Compound	Space group	System	Functional	Remark	Result	measured
Na2AlInSi4O12	C2	-1.2% biaxial strain in the (001) plane	PBE0@PBE	-	computed smallest direct gap 7.060 eV	-
M'-yttrium orthotantalate	-	-	TPSS	-	computed smallest direct gap 4.560 eV	YTaO4 (C2/c): band gap 5.0 eV (transmittance)
KLi2BN2	I4/mmm, tetragonal	-	HSE06@PBE	-	computed smallest direct gap 5.338 eV	-
SrCaO2	P-6m2, hexagonal	-	LDA (VWN)	-	computed smallest direct gap 3.271 eV	-
CdZnSe2	P3m1, trigonal	under an applied pressure of 6 GPa	DFT-PBEsol	-	computed smallest direct gap 0.840 eV	CdZnSe2 (alloy, F-43m) at ambient pressure: band gap 2.1 eV (experimental value quoted from Adachi's 2009 compilation)
GeSb2S4	R3m, rhombohedral	-	PBEsol0	-	computed smallest direct gap 0.845 eV	-
K3Sb (tripotassium antimonide)	P6_3/mmc, hexagonal	-	DFT-HSE06	-	computed smallest direct gap 0.968 eV	band gap 1.1 eV (α)
Ge5Si3	P3m1	+1.2% biaxial strain in the (0001) plane	DFT-r2SCAN	-	computed smallest direct gap 0.465 eV	-
BiSbS3	-	2D slab	HSE06@PBE	-	computed smallest direct gap 2.047 eV	-
KCu2NbSe4	Ama2, orthorhombic	(001) biaxial strain, ε = -2.4%	PBEsol0	-	computed smallest direct gap 3.013 eV	-
LaLuY2O6	P3m1, trigonal	-	LAK	-	computed smallest direct gap 4.787 eV	-
W2MoO9	P-3m1, trigonal	(11-20) biaxial strain, ε = -1.2%	HSE06@PBE	-	computed smallest direct gap 2.221 eV	-
rutile HfO2	P42/mnm	-	DFT-PBE	-	computed smallest direct gap 3.979 eV	HfO2 (monoclinic, P21/c): smallest direct gap 5.61 eV (powder, 300 K, diffuse reflectance)
GaAl3P3As	R3m, rhombohedral	+3% strain applied along the [0001] axis	SCAN	-	computed smallest direct gap 2.054 eV	-
HfZrGe2O8	I-4, tetragonal	-0.5% strain applied along the [110] axis	HSE06@PBE	-	computed smallest direct gap 6.053 eV	-
NiAs-type manganese monoselenide	-	(0001) biaxial strain, ε = +2%	PBE0	-	computed smallest direct gap 3.103 eV; largest spin moment on one atom 4.430 μB	MnSe (F-43m): band gap 3.4 eV (film)
Al5As2Sb3	I-4m2, tetragonal	(001) biaxial strain, ε = +1%	WC	-	computed smallest direct gap 0.697 eV	-
Cu2WS4 (copper tungsten sulfide)	-	2D slab, biaxial in-plane strain ε = +1%	DFT-HSE06	-	computed smallest direct gap 2.750 eV	-
BaCaHf2O6	Pmm2, orthorhombic	-	DFT-PBE	-	computed smallest direct gap 3.913 eV	-
BaSrHfZrO6	Pmmm, orthorhombic	+1% [001] uniaxial strain, lateral dimensions fixed	B3LYP	-	computed smallest direct gap 5.377 eV	-
GaAlB2N4	Amm2, orthorhombic	-	HSE06@PBE	-	computed smallest direct gap 4.556 eV	-
Hf3Zr3N4O6	Cm	+3% uniaxial strain along [010], other dimensions held	DFT-r2SCAN	-	computed smallest direct gap 3.369 eV	-
Mg3ZnO4	Pm-3m, cubic	under an applied pressure of 20 GPa	HSE06@PBE	-	computed smallest direct gap 6.167 eV	-
Cd2SSe	Pm, monoclinic	-	HSE06@PBE	-	computed smallest direct gap 1.621 eV	-
Pb4SSeTe2	Pmm2	-	DFT-HSE06	doubtful: the step to a band edge, which was taken from another method's bands, may not hold here	computed smallest direct gap 1.023 eV	-
InAl5P6	P3m1	-	GW (G0W0 from PBE)	-	computed smallest direct gap 2.562 eV	-
TiSi3O8	Cmmm, orthorhombic	(100) biaxial strain, ε = -1.6%	r²SCANh	-	computed smallest direct gap 3.371 eV	-
SnSSe	P1	-	HSE06@PBE	-	computed smallest direct gap 2.218 eV	-
MgZn3Te4	Amm2, orthorhombic	+1.5% biaxial strain parallel to (001), zero out-of-plane strain	mBJ	-	computed smallest direct gap 2.262 eV	unstrained MgZn3Te4 (alloy, F-43m): band gap 2.4 eV (UV-vis-NIR transmittance)
In2SeS	R3m, rhombohedral	-	HSE06@PBE	-	computed smallest direct gap 1.013 eV	-
Pb2F2ClBr	P4mm, tetragonal	-1.5% strain applied along the [100] axis	DFT-HSE06	-	computed smallest direct gap 4.091 eV	-
GaAlN2	P3m1, trigonal	-1.5% strain applied along the [1-100] axis	DFT-PBEsol	-	computed smallest direct gap 2.794 eV	-